* BiGeTe3 [#148]: DD-r2SCANH theoretical bandgap 0.91 eV
* ClFr2I4NbSe [#107]: DFT-PBEsol (remark: doubtful) direction-averaged optical dielectric constant 5.592, directionally averaged long-wavelength refractive index 2.365
* Ta3V2 [#166], lattice parameters set to V2Mo3 values: DFT-r2SCAN electronic DOS in a window of about ±0.2 eV centered on the Fermi energy 1.233 states/eV per atom, free-carrier plasma energy averaged over all directions 6.362 eV, free-carrier plasma energy in the ab plane 6.257 eV, c-axis unscreened plasma energy 6.565 eV, product of resistivity and electron mean free path, averaged over directions 5.792 10⁻¹⁶ Ω m², basal-plane ρλ 6.041 10⁻¹⁶ Ω m²
* Al3AsInP3 [#25], +1.5% isotropic strain within the (001) plane: DFT-r2SCAN lattice parameter a 4.040 Å, lattice parameter b 4.040 Å, lattice parameter c 11.10 Å, mass per unit volume 3.333 g/cm^3, mean nearest-neighbor separation 2.425 Å, smallest first-neighbour distance of indium 2.541 Å
* Ag3LaSi [#107]: PET-OMat-S (machine-learned potential) cell volume per atom 21.5 Å3/atom
* GaSb3Se4Te2 [R3m], -0.8% biaxial strain in the (0001) plane: rVV10 cell volume per atom 28.4 Å3/atom
* CaS3 [Aea2], -2.25% biaxial strain in the (001) plane, other dimensions held: r2SCAN+D3(BJ)-ATM strain energy 7.562 meV/atom, mean in-plane stress (negative in compression) -2.595 GPa
* As2CdMgP2Sn2 [#1], +3% uniaxial strain parallel to [100]: DFT-PBEsol minimum optical phonon frequency ω_min at the Γ point (imaginary modes negative) 55.34 cm^-1
* Na2Se4SiZn [#121]: N12 theoretical bandgap 2.21 eV
* At2Cs2K2O [#139], lattice parameters set to Cs2Rb2OAt2 values: DFT-PBEsol (remark: doubtful) low-frequency dielectric constant 10.3
* Ti3Mo2Zn [P4/mmm]: DFT-PBEsol (remark: without LO-TO splitting) maximum zone-center phonon frequency (no LO-TO splitting) 286 cm^-1
* Al2InN4Sc [#166], external pressure of 5 GPa: DFT-PBEsol (remark: doubtful: the k-mesh, or the interpolation on it, may be too coarse) average κL at 300 K 14.28 W/m-K, κph ∥ c at 300 K 8.646 W/m-K, average lattice thermal conductivity of the isotopically pure crystal at 300 K 14.29 W/m-K
* AgGa2Pt2 [#164]: DFT-HSE06 elastic stiffness constant C33 205.9 GPa, elastic stiffness constant C44 6.54 GPa, Poisson's ratio (Hill) 0.450, longitudinal sound speed in the polycrystalline material 3.612 km/s, isotropic aggregate VS 1.086 km/s, elastic Debye temperature θD 142.6 K
* VW3 [#225]: r2SCAN+SOC electronic DOS in a window of about ±0.2 eV centered on the Fermi energy 0.383 states/eV per atom, mean Fermi velocity ⟨vF⟩ 7.033 10⁵ m/s
* Cu2Si [#189]: DFT-r2SCAN electronic DOS in a window of about ±0.2 eV centered on the Fermi energy 0.209 states/eV per atom
* CaTe2Zn [#162]: AM05 (remark: doubtful: the cell and its end members may not have kept one structure) formation energy referenced to the P63/mmc phases of CaTe and ZnTe 80.86 meV/atom
* CaInMgSc [#216]: DFT-HSE06 elastic stiffness constant C44 49.87 GPa, Poisson's ratio (Hill) 0.230, longitudinal sound speed in the polycrystalline material 4.877 km/s, isotropic aggregate VS 2.889 km/s, elastic Debye temperature θD 324.1 K
* Br3Cs2F3KMo [#42]: DFT-r2SCAN cell volume per atom 28.7 Å3/atom
* Rb [Fddd]: BEEF-vdW cell volume per atom 98.4 Å3/atom; vs observed: Rb (Im-3m): volume = 88.37 Å³/atom (77 K, diffraction)
* Al3In3P2Sb4 [#156]: PET-MAD-S 1.6 (machine-learned potential) (remark: without LO-TO splitting) maximum zone-center phonon frequency (no LO-TO splitting) 407 cm^-1
* geikielite (magnesium titanate) [#148], uniaxially strained by -4.5% along [0001], zero transverse strain: vdW-DF-cx strain energy 17.94 meV/atom, stress along the uniaxial loading direction (positive for tension) -12.37 GPa
* AgSn2 [#12]: mBEEF theoretical bandgap 0.00 eV
* 8H-silicon carbide [#186]: r2SCAN+D3(BJ)-ATM low-frequency dielectric constant 9.9; vs observed: SiC (phase not stated): static permittivity = 9.72 (300 K)
* Co2Ge2In [#12]: DFT-r2SCAN lattice parameter a 7.497 Å, lattice parameter b 4.329 Å, lattice parameter c 4.641 Å, mass per unit volume 8.335 g/cm^3, mean nearest-neighbor separation 2.369 Å, avg. distance from In to its 6 NNs 2.593 Å
* AgMoTaW [#35]: DFT-PBEsol (remark: without LO-TO splitting) maximum zone-center phonon frequency (no LO-TO splitting) 214 cm^-1
* Ag2Mo2RhRu3 [#38]: PET-OMat-S (machine-learned potential) G_VRH 80.61 GPa, VRH-averaged elastic modulus E 213.7 GPa, Poisson's ratio (Hill) 0.325, longitudinal sound speed in the polycrystalline material 5.273 km/s, isotropic aggregate VS 2.683 km/s, elastic Debye temperature θD 362.3 K
* rock-salt MgSe [Fm-3m]: PET-OMAD-S+D3(BJ) (machine-learned potential) cell volume per atom 19.4 Å3/atom
* Nb6SnBi [Pm-3]: MACE-MPA-0 (machine-learned potential) minimum optical phonon frequency ω_min at the Γ point (imaginary modes negative) 84.46 cm^-1
* Cl3CsLi2 [#71]: PET-MAD-S 1.6 (machine-learned potential) (remark: without LO-TO splitting) maximum zone-center phonon frequency (no LO-TO splitting) 361 cm^-1
* Rh2Sb [#225]: SevenNet-l3i5 (machine-learned potential) cell volume per atom 18.4 Å3/atom; vs observed: Rh2Sb (Pnma): volume = 15.89 Å³/atom (diffraction)
* stannite Cu2GeHgS4 [#121], (110)-plane biaxial strain: +1%, cell clamped out of plane: DFT-r2SCAN minimum optical phonon frequency ω_min at the Γ point (imaginary modes negative) 44.84 cm^-1
* CaLaMg2 [#225]: vdW-DF-cx theoretical bandgap 0.00 eV